Simulation summary

Formula & Space group & Case & Method & Average volume per atom [A^3/atom] & expt. \\
\hline
trigonal Ti2SnSe6 & P-31m, trigonal & at 2 GPa & r2SCAN+D3(BJ) & 22.3 & - \\
C27H20OS2 & P-1 & - & HSE06+D3 & 10.5 & - \\
Pd3Ni2GeSi4 & Amm2 & - & r2SCAN & 14.4 & - \\
rhombohedral Ga2Al2BAs5 & R3m, rhombohedral & -1.2% uniaxial strain along [0001] & HSE06 & 20.9 & - \\
rhombohedral Pb2Mg5S4Se3 & R3m, rhombohedral & - & PET-MAD-S 1.6+D3(BJ) (machine-learned potential) & 26.8 & - \\
tetragonal RuCu3Al5 & I-4m2, tetragonal & -1.2% uniaxial strain along [100] & r2SCAN & 15.4 & - \\
LaLuMn2Al6 & Fm-3m & - & r2SCAN & 18.8 & - \\
tetragonal Zr3Te & I-4, tetragonal & - & HISS & 22.7 & - \\
monoclinic PtSe2 & P21/c, monoclinic & - & r2SCAN+rVV10 & 22.5 & PtSe2 (P-3m1): volume = 20.18 Å³/atom (diffraction) \\
Ru4Ir3RhCo2 & C2 & - & MACE-MPA-0 (machine-learned potential) & 13.6 & - \\
rhombohedral ordered Hg0.5Zn0.5S0.5Se0.5 & R3m, rhombohedral & +3% biaxial strain in the (0001) plane & r2SCAN & 25.1 & - \\
rhombohedral Fe5Al2 & R-3m, rhombohedral & - & SevenNet-0 (machine-learned potential) & 12.0 & - \\
monoclinic ordered Ba0.5Sr0.5Cd2O3 & C2/m, monoclinic & - & PET-OMat-S (machine-learned potential) & 15.5 & - \\
orthorhombic MgSc5Ni3Ag3 & Imm2, orthorhombic & - & PBEsol & 17.1 & - \\
cubic La6Al2NO & Fm-3m, cubic & - & MACE-MPA-0 (machine-learned potential) & 25.8 & - \\
hexagonal Zr5Sb4 & P63/mcm, hexagonal & -2% biaxial strain in the (11-20) plane & r2SCAN & 21.8 & - \\
orthorhombic Ag4In3Sb & Cmmm, orthorhombic & - & r2SCAN & 23.0 & - \\
γ-MoC & - & +1% uniaxial strain along [1-100] & SCAN & 10.4 & - \\
Ni2Ag2Cu3Al3 & Cm & at 6 GPa & PBEsol & 13.1 & - \\
monoclinic PbCdSn4S6 & P2/m, monoclinic & at 6 GPa & MACE-MPA-0 (machine-learned potential) & 22.6 & - \\
tetragonal Sc2SbO2 & I4/mmm, tetragonal & - & PBEsol & 16.2 & - \\
tetragonal MgCo2Sn & P4/mmm, tetragonal & - & mBEEF & 13.7 & - \\
monoclinic GeSi5 & P2/c, monoclinic & +2% biaxial strain in the (001) plane & GFN1-xTB (tight binding) & 22.9 & - \\
trigonal ordered Pb2ZnSe2.5Te0.5 & P-3m1, trigonal & - & LDA & 24.6 & - \\